Task: estimate the TM result for HfZr2Co3Ni3Ga3 (space group Imm2) (remark: doubtful: it includes the strain energy of another functional's geometry).
Answer: mixing energy relative to HfCoNiGa and ZrCoNiGa in the F-43m structure -5.979 meV/atom

Task: estimate the r2SCAN result for MgZnO2 (space group P4/nmm) (+1.5% [100] uniaxial strain).
Answer: computed band gap E_g 2.70 eV
In experiments on Mg0.5Zn0.5O (alloy), the band gap is 4.5 eV (film).

Task: estimate the PET-OMat-S (machine-learned potential) result for V3Mo5 (space group Im-3m) (remark: without LO-TO splitting).
Answer: highest-frequency Γ mode without LO–TO splitting 287 cm-1

Task: estimate the HSE06 result for RbLiZn3O4 (space group Cm).
Answer: computed band gap E_g 3.39 eV

Q: What does SCAN give for NaRhSe2 (space group R-3m)?
A: The formation energy per atom is -0.83 eV/atom.

Task: estimate the LDA result for Sr2HfS4 (space group I4/mmm).
Answer: formation energy per atom -2.09 eV/atom

Task: estimate the r2SCAN result for Ta2Mn2Ir3Rh (space group Fmmm) (remark: doubtful: it relaxed to a cell whose proportions differ from the given one's by over 8%).
Answer: mixing energy relative to TaMnIr2 and TaMnRh2 in the P4/mmm structure -6.272 meV/atom, Voigt-Reuss-Hill Poisson ratio ν_VRH 0.311, polycrystalline longitudinal sound velocity 4.848 km/s, shear sound speed (polycrystalline) 2.540 km/s and elastic Debye temperature θ_D 344.0 K

Task: estimate the PET-MAD-S 1.6 (machine-learned potential) result for cubic perovskite KMgF3.
Answer: average volume per atom 12.6 Å³ per atom
Experimentally, it has a volume of 12.70 Å³/atom (diffraction).

Q: What does r2SCANh give for ZrSi2O6 (space group Cm) (at the lattice parameters of ZrTi2O6)?
A: The computed band gap E_g is 4.54 eV.

Task: estimate the PBEsol result for calcite-type MgCO3.
Answer: incompressibility 114 GPa
Measurements on it find a bulk modulus of 114 GPa (Voigt-Reuss-Hill average of ultrasonic constants).

Task: estimate the r2SCAN result for Ti5Nb (space group P6/mmm).
Answer: average volume per atom 17.3 Å³ per atom

Q: What does rVV10 give for Se (space group C2/m) (at 4 GPa)?
A: The theoretical density is 5.600 g/cm³, the average nearest-neighbour interatomic distance is 2.647 Å, the minimum first-shell distance around Se is 2.647 Å, the longest Se–X distance (X = first-shell neighbor) is 2.647 Å and the volume change is -19.04 %.
When Se (metallic, P3121) at ambient pressure is measured, the density is 4.79 g/cm³ (298 K).

Task: estimate the HSE06 result for NiCu (space group Pmmn).
Answer: magnetization M 0.45 Bohr magnetons per atom

Q: What does HISS+SOC give for ScPtGa (space group P63/mmc)?
A: The computed band gap E_g is 0.00 eV.

Q: What does r2SCAN give for Ba10CaLa (space group I4/mmm)?
A: The density of states within about 0.4 eV of the Fermi energy is 1.469 states/eV per atom and the highest Γ-point phonon frequency of the simulation cell is 106.1 cm-1.

Q: What does r2SCAN give for In3Li (space group Pm-3m)?
A: The formation energy per atom is -0.19 eV/atom.

Task: estimate the LDA+U result for Cu6TaVTe8 (space group P-4m2).
Answer: m_e* 1.68 m₀

Task: estimate the optPBE-vdW result for Ti2VSi2Ge (space group Cmmm).
Answer: formation energy per atom -0.35 eV/atom

Q: What does PBEsol give for ZnN6 (space group C2) (+1% [100] uniaxial strain)?
A: The strain-induced change in total energy is 0.081 meV/atom and the σ_uniaxial (tensile > 0) is 0.196 GPa.

Q: What does PBEsol give for Cd3Be3S5Te (space group P3m1)?
A: The density of states within about 0.4 eV of the Fermi energy is 0.085 states/eV per atom.

Q: What does PET-OMat-S (machine-learned potential) give for Cd2YBiO6 (space group R3) (remark: without LO-TO splitting)?
A: The highest-frequency Γ mode without LO–TO splitting is 594 cm-1.

Task: estimate the optB88-vdW result for YScZr (space group I4mm).
Answer: formation energy per atom 0.06 eV/atom

Q: What does r2SCAN give for LaAuZn2Ga (space group I-4m2)?
A: The lowest optical-branch frequency at the BZ center (negative for an imaginary mode) is 37.38 cm-1.

Q: What does r2SCAN give for Zr4In2CO (space group P-3m1)?
A: The average volume per atom is 17.9 Å³ per atom.